Computed values

At the r2SCAN meta-GGA level, hexagonal Ta2IrAl3 (P63/mmc, No. 194) shows a volume of 15.3 Å^3/atom.
At the r2SCAN meta-GGA level, cotunnite HfO2 (-1% uniaxial strain along [010]) shows a volume of 9.7 Å^3/atom. Experiment gives unstrained HfO2 (P21/c) a volume of 11.53 Å³/atom (diffraction).
According to r2SCAN+rVV10, orthorhombic ordered Ge0.5Sn0.5Te2 (Cmc21, No. 36) has a volume of 31.6 Å^3/atom.
At the HSE06 hybrid DFT level, monoclinic NbZrW2C4 (P2/m, No. 10) shows a volume of 10.9 Å^3/atom.
At the MACE-MPA-0 (machine-learned potential) level, tetragonal CeScSi (I4/mmm, No. 139) shows a volume of 23.5 Å^3/atom. Experiment gives CeScSi (I4/mmm) a volume of 24.26 Å³/atom (diffraction).
According to r2SCAN meta-GGA, rhombohedral LiMnC2O6 (R-3, No. 148) has a volume of 9.2 Å^3/atom.
At the r2SCAN meta-GGA level, tetragonal CaAg2Ge2 (I4/mmm, No. 139) (+4.5% biaxial strain in the (001) plane) shows a volume of 21.3 Å^3/atom. As measured, unstrained CaAg2Ge2 (I4/mmm) has a volume of 20.49 Å³/atom (diffraction).
At the r2SCAN meta-GGA level, ScTiPt (P-62m) shows a volume of 18.5 Å^3/atom.
At the r2SCAN meta-GGA level, Ca2Nb2Ni11Pd (I4/mmm) shows a volume of 13.2 Å^3/atom.
At the DFT-LDA level, tetragonal Mo4AlSn (I422, No. 97) shows a volume of 16.2 Å^3/atom.
At the PET-MAD-S 1.6 (machine-learned potential) level, ZrMoSn2S8 (C2/m) (+1.2% uniaxial strain along [100]) shows a volume of 23.4 Å^3/atom.
According to TPSS, hexagonal Mg6MnAs2 (P-62m, No. 189) (+0.75% uniaxial strain along [0001]) has a volume of 20.2 Å^3/atom.
At the DFT (PBEsol) level, hexagonal ZrPtAl (P-62m, No. 189) shows a volume of 17.4 Å^3/atom.
According to DFT (PBEsol), MnFe11Ir4 (Pm-3m) (+0.8% biaxial strain in the (001) plane) has a volume of 12.3 Å^3/atom.
At the r2SCAN meta-GGA level, tetragonal Ti4CoAg3 (P4/mmm, No. 123) shows a volume of 16.2 Å^3/atom.
At the DFT (PBEsol) level, rhombohedral Li3AgF6 (R3, No. 146) shows a volume of 10.5 Å^3/atom.